First-principles data

LAK predicts that beta-LiPb (space group Pm-3m) has a DOS within ~0.2 eV of E_F of 0.347 states/eV per atom and an average Fermi velocity of 14.41 10⁵ m/s. DFT (PBEsol) gives WB (space group P-6m2, hexagonal) a B_0 of 307 GPa. Experiment gives WB (I41/amd) a bulk modulus of 381 GPa (powder, radial X-ray diffraction in a diamond anvil cell to 36 GPa). DFT (r2SCAN) gives PtCuAl4 (space group I422) a ΔH_f of -0.46 eV per atom. DFT (r2SCAN) gives A15 Nb3Sb (remark: doubtful) a DOS within ~0.2 eV of E_F of 0.410 states/eV per atom.